## chalcopyrite BeSiAs2 [I-42d], put: acceptor, on: cation, density: saturated, kelvin: 300, level: hse06-edges
py-sc-fermi, on r2SCAN's energies with HSE06's band edges results
log₁₀ of the hole density p (cm⁻³) at 300 K: 16.8
log₁₀(incorporated acceptor concentration/cm⁻³): 17.9
Fermi level position above the valence band edge at 300 K: 0.16 eV

## Hf$_2$TiSnO$_8$ [P2, No. 3]
r2SCAN+rVV10 results
DOS effective mass of electrons m$_{de}$: 4.55 m_e
valence-band DOS effective mass: 8.31 m_e
minimum interband spacing to the next-higher band over near-edge electron states: 0.06 eV
m*$_e$ along the lightest axis: 3.00 m_e
largest principal value of the conduction-band effective mass tensor: 7.01 m_e
energy separation between the CBM and the opposite-spin conduction band edge: 0.00 eV

## Na$_2$NiSnO$_4$ [P2/c, No. 13], start: r²SCAN
spin-polarised G0W0 from r2SCAN results
energy of the lowest unoccupied d state above the CBM (G0W0 from r2SCAN): 1.57 eV

## P$_2$O$_5$ [C2/c, No. 15]
r²SCAN results
bulk modulus B$_0$: 181 GPa
observed: P2O5 (amorphous): bulk modulus 24.8 GPa (293 K)

## CaHf$_2$SiO$_7$ [Cmcm, No. 63]
r²SCAN results
ρ: 7.51 g/cm3
ΔE vs. competing phases: 50 meV per atom
E$_{coh}$: 7.09 eV/atom

## Ca$_2$VSbO$_6$ [Cmc2$_1$, No. 36], ion: O, by: vacancy, directions: 1
a search for hops corrected in HSE06 (with a learned potential, which alone relaxed some or all structures) results
remark: here with no correction for the supercell's size
HSE06 migration energy for vacancy-mediated O diffusion along the most favorable pathway: 0.33 eV

## CuMg$_{14}$BS$_{16}$ [Cm, No. 8]
r2SCANh results
computed bandgap: 2.96 eV

## ScNbMnAl$_3$ [P6$_3$mc, No. 186]
r²SCAN results
V/N: 16.6 Å³/atom

## Ag$_2$GeBr$_4$ [Cm, No. 8]
HSE results
net magnetization: 0.00 μB/atom

## Ga$_3$AlO$_6$ [P$\bar{1}$, No. 2]
r²SCAN results
computed bandgap: 3.48 eV
observed: Al0.5Ga1.5O3 (alloy, monoclinic beta, C2/m): band gap 5.15 eV (film, XPS energy loss onset)

## CaAu(BF$_4$)F$_6$ [P3, No. 143]
optB88-vdW results
V/N: 15.6 Å³/atom

## Ni$_2$RhSi$_6$ [Cmmm, No. 65]
r²SCAN results
V/N: 13.5 Å³/atom